DFT results

| Formula | Symmetry | Case | Method | Remark | Result | expt. |
|---|---|---|---|---|---|---|
| FeCoP2S6 | C2 | - | rev-vdW-DF2 | - | energy of formation -0.3 eV/atom | - |
| Pb3Cd2SeTe4 | R-3m | (11-20) facet, film thickness 6.6 Å | MACE-MPA-0 (machine-learned potential) | - | surface energy 0.3 J/m2 | - |
| In2GaSb3 | P3m1 | substitutional tin on the indium site (Sn_In) (site 1 of 2), sublattice concentration 1/8 | SevenNet-0 (machine-learned potential) | - | substitution energy 0.3 eV | - |
| Ga5P2As3 | Cm | neutral arsenic-on-phosphorus antisite defect (As_P), supercell size: 30 atoms | HSE06@PBE | doubtful | computed widest gap near the Fermi level 1.743 eV | undoped GaAs0.6P0.4 (alloy, F-43m): band gap 1.91 eV (300 K) |